Simulation summary

At the PBE level, lithium tantalum niobium sulfide (Li2TaNbS6) (R3) ((0001) biaxial strain, ε = +2%) shows a volume of 20.0 Å³/atom.

According to SevenNet-0 (machine-learned potential), strontium lead telluride (SrPbTe2) (R-3m) has a volume of 36.9 Å³/atom.

According to PBEsol, MnFeNi6 (P4/mmm) (remark: doubtful: it includes the strain energy of another functional's geometry) has a formation energy of -0.08 eV/atom.

According to PET-OMAD-S+D3(BJ) (machine-learned potential), GaB2AsSb2 (Imm2) (remark: without LO-TO splitting) has a highest zone-center phonon of 632 cm-1.

According to GFN1-xTB (tight binding), InGaAlP3 (Cm) (-4.5% uniaxial strain along [010]) has a volume of 22.6 Å³/atom.

At the LDA level, the Sc-Zr-Co-In compound ScZrCo2In (Cmmm) (pressure: 7.5 GPa) shows a density of states within about 0.2 eV of the Fermi level of 0.917 states/eV per atom.

According to HSE06, K2NiF4-type strontium orthotitanate has a calculated band gap of 3.43 eV. Measurements on Sr2TiO4 (I4/mmm) find a band gap of 3.46 eV (K2MgF4-type layered perovskite, powder, diffuse reflectance spectroscopy).

According to SevenNet-l3i5 (machine-learned potential), the Mo-Co-Ni compound MoCoNi2 (F-43m) has a volume of 12.0 Å³/atom.

At the SevenNet-0 (machine-learned potential) level, Eu2TeSe (R-3m) shows an elastic constant C44 of 28.26 GPa, a Poisson's ratio (Hill average) of 0.258, a longitudinal speed of sound in a polycrystal of 3.095 km/s, a transverse speed of sound in a polycrystal of 1.768 km/s and an elastic Debye temperature of 183.6 K.

At the r²SCAN level, cubic CaVO3 (Pm-3m) (at 9 GPa) shows a volume of 10.4 Å³/atom.

At the PET-OMat-S (machine-learned potential) level, nickel aluminum germanide (Ni2AlGe) (Fm-3m) shows a lowest optical phonon at the zone centre (negative if imaginary) of 137.3 cm⁻¹.

At the LDA level, hexagonal-diamond germanium (ε_biax = +3.6% in the (0001) plane, all other strains zero) (remark: without LO-TO splitting) shows a highest zone-center phonon of 283 cm-1. As measured, unstrained Ge (4-layer polytype, P63/mmc) has a highest zone-centre phonon of 299 cm⁻¹ (powder, Raman).

At the PBEsol level, strontium zirconium iron oxide (Sr2ZrFeO6) (Fm-3m) shows a calculated band gap of 0.00 eV.

According to PBEsol, Al2Sc2InGa2N7 (Imm2) has an electron effective mass of 0.52 m_e.

According to PBE, Ca3Cu2O4Cl2 (I4/mmm) (-1% biaxial strain in the (001) plane) (remark: doubtful) has a density of states within about 0.4 eV of the Fermi level of 0.141 states/eV per atom.

At the PBE+D3 level, ZnGa2As2 (Cmmm) (on the lattice of MgGa2As2) (remark: doubtful: the k-mesh, or the interpolation on it, may be too coarse) shows a density of states within about 0.2 eV of the Fermi level of 0.426 states/eV per atom.